Simulation summary

formula; space group; functional; volume [Å³ per atom]; expt.
tetragonal LaPd5Sn; No. 123; r2SCAN; 18.8; -
orthorhombic Gd(OH)2Cl; No. 62; r2SCAN+rVV10; 11.9; Gd(OH)2Cl (P21/m): volume = 12.16 Å³/atom (293 K, diffraction)
orthorhombic MgPtO3; No. 63; r2SCAN; 10.1; -
tetragonal YAg2Al2; No. 139; r2SCAN; 20.0; -
Rb2K3InPb8; R-3m; r2SCAN; 39.1; -
tetragonal LaNiRhAl2; No. 129; r2SCAN; 18.2; -
monoclinic Y2Cr2C3; No. 12; r2SCAN; 13.7; -
monoclinic Li3Hg2PtO6; No. 12; r2SCAN; 11.6; -
rhombohedral C16H13N3O3; No. 146; r2SCAN+rVV10; 9.7; volume = 10.04 Å³/atom (125 K, diffraction)
monoclinic La6SbP2S3; No. 12; r2SCAN+rVV10; 27.6; -
Ba2AuF6; Cmce; r2SCAN; 16.9; -
orthorhombic NpH3; No. 36; r2SCAN; 10.3; -
Ba2Pd3AuGa4; P-4m2; r2SCAN; 21.7; -
hexagonal VCrIr6; No. 187; r2SCAN; 13.7; -
Na2InVF6; P1; r2SCAN+U; 15.1; -
monoclinic BaSe2S; No. 9; r2SCAN+rVV10; 32.7; -
tetragonal MgIr2Al; No. 123; r2SCAN; 14.0; -
Zr4BS3; Cmmm; r2SCAN; 17.4; -
Tl3La2NdTe6; C2/m; r2SCAN+rVV10; 36.8; -
orthorhombic Sr2CaBi2Cu2O8; No. 37; r2SCAN+U+rVV10; 15.1; -
trigonal RbLiReBr6; No. 163; r2SCAN+rVV10; 33.0; -
monoclinic CaPb2As2O6; No. 12; r2SCAN; 16.3; -
orthorhombic ZrTiAuN; No. 63; r2SCAN; 14.6; -
cubic K2BiPuO6; No. 225; r2SCAN; 15.9; -